{"formula": "BaPbTi2O6", "sg": "I4mm", "case": "+0.8% biaxial strain in the (001) plane", "xc": "DFT (PBEsol)", "volume [Å³/atom]": 12.7}
{"formula": "BN", "case": "2D sheet", "xc": "DFT (PBE)", "electron affinity [eV]": 1.15}
{"formula": "SnPtS2Se2", "sg": "C2/m", "xc": "DFT-LDA", "volume [Å³/atom]": 21.8}
{"formula": "rutile TiO2", "case": "+1.2% biaxial strain in the (110) plane", "measured": "unstrained TiO2 (rutile, P42/mnm): smallest direct gap 3.2 eV", "xc": "DFT (PBEsol)", "computed smallest direct gap [eV]": 1.798}
{"formula": "Ga2O2Se", "sg": "I4/mmm", "xc": "DFT (PBE)", "remark": "doubtful: the cell is unstable against strain in DFT", "elastic constant C11 [GPa]": 156.1, "elastic constant C12 [GPa]": 146.8, "elastic constant C13 [GPa]": 31.93, "elastic constant C33 [GPa]": 121.4, "elastic constant C44 [GPa]": -62.11}
{"formula": "HfZr3N4", "sg": "C2/m", "case": "-2% uniaxial strain along [100]", "xc": "PET-MAD-S 1.6 (machine-learned potential)", "volume [Å³/atom]": 11.9}
{"formula": "Pb2ZrTiO6", "sg": "P4mm", "xc": "SevenNet-l3i5+D3(BJ) (machine-learned potential)", "formation energy [eV/atom]": -2.43}
{"formula": "LiSn2B4", "sg": "Amm2", "case": "on the lattice of LiSn2C4", "xc": "rev-vdW-DF2", "remark": "doubtful", "density of states within about 0.2 eV of the Fermi level [states/eV per atom]": 0.400}
{"formula": "wurtzite InP", "sg": "P63mc", "case": "+4.5% uniaxial strain along [0001], other dimensions held", "measured": "unstrained InP (zinc blende (B3), F-43m): highest zone-centre phonon 306.9 cm⁻¹ (confocal micro-Raman)", "xc": "revPBE", "remark": "without LO-TO splitting", "highest zone-center phonon frequency [cm-1]": 281}
{"formula": "InGaSeTe", "sg": "P-3m1", "case": "+2% biaxial strain in the (0001) plane, other dimensions held", "xc": "PBE+D3(BJ)", "energy relative to the unstrained cell [meV/atom]": 5.505, "mean in-plane stress, positive in tension [GPa]": 1.498}
{"formula": "Si-I", "measured": "shear modulus 65 GPa (single crystal, approximate), Young's modulus 169 GPa (diamond, 298 K, in the (111) plane), C11 165.78 GPa (single crystal, 298 K), C12 63.9 GPa (cubic, single crystal, 298 K), C44 79.6 GPa (single crystal, 298 K, adiabatic)", "xc": "DFT-LDA", "shear modulus (Hill average) [GPa]": 65.84, "Young's modulus (Hill average) [GPa]": 161.0, "elastic constant C11 [GPa]": 164.0, "elastic constant C12 [GPa]": 63.12, "elastic constant C44 [GPa]": 78.71}
{"formula": "B1 MgO", "measured": "density 3.58 g/cm³ (magnesia), a = 4.211 Å (powder, 294 K, Debye-Scherrer X-ray diffraction)", "xc": "DFT (PBE)", "density [g/cm³]": 3.479, "mean distance to the nearest neighbour [Å]": 2.127, "lattice constant a [Å]": 4.253, "mean distance from the Mg site to its 6 nearest neighbours [Å]": 2.127}
{"formula": "InAlN2", "sg": "P3m1", "case": "at 4.5 GPa", "measured": "Al0.5In0.5N (alloy, wurtzite, P63mc): optical gap 2.56 eV (film, sputtered on sapphire, degenerate n-type 10^20-10^21 cm-3, Burstein-Moss shifted)", "xc": "B3LYP", "computed smallest direct gap [eV]": 2.524}
{"formula": "lithiophilite (LiMnPO4)", "case": "+2.4% biaxial strain in the (001) plane", "xc": "DFT (PBE)", "longest distance from P to its first shell of neighbours [Å]": 1.576, "strain normal to the (001) plane [%]": -1.300}
{"formula": "FePt2Ni3", "sg": "P4/mmm", "case": "+1% biaxial strain in the (001) plane", "xc": "PET-OMat-S (machine-learned potential)", "energy relative to the unstrained cell [meV/atom]": 1.391, "mean in-plane stress, positive in tension [GPa]": 1.628}
{"formula": "rhombohedral LiNbO3", "sg": "R3c", "measured": "smallest direct gap 4.0 eV (single crystal, 298 K, direct transition)", "xc": "GW (G0W0@PBE)", "computed smallest direct gap [eV]": 5.037}
{"formula": "InGa2Al2Sb5", "sg": "Imm2", "xc": "SevenNet-l3i5 (machine-learned potential)", "volume [Å³/atom]": 31.2}
{"formula": "Ta2CrC3", "sg": "C2/m", "xc": "DFT (PBE)", "computed band gap [eV]": 0.00}
{"formula": "HfTi2VO8", "sg": "Cm", "xc": "PET-OMat-S+D3(BJ) (machine-learned potential)", "bulk modulus [GPa]": 166}
{"formula": "GeSn2N4", "sg": "Pm", "xc": "DFT (PBE)", "density [g/cm³]": 5.638, "mean distance to the nearest neighbour [Å]": 1.958, "lattice constant a [Å]": 8.420, "lattice constant b [Å]": 3.352, "lattice constant c [Å]": 8.672, "β of the conventional cell [°]": 118.2}
{"formula": "NiAgIn", "sg": "P63/mmc", "xc": "DFT (PBEsol)", "remark": "doubtful: it includes the strain energy of another functional's geometry", "formation energy [eV/atom]": 0.19}
{"formula": "KAg2SbS4", "sg": "I-42m", "xc": "PBE0", "computed band gap [eV]": 2.02}
{"formula": "Ge3Si3N8", "sg": "C2", "case": "-3% uniaxial strain along [001]", "xc": "DFT (PBEsol)", "longest distance from N to its first shell of neighbours [Å]": 1.871, "mean transverse strain [%]": 1.063}
{"formula": "HfNbTi2O8", "sg": "Cmm2", "xc": "SevenNet-0 (machine-learned potential)", "volume [Å³/atom]": 11.6}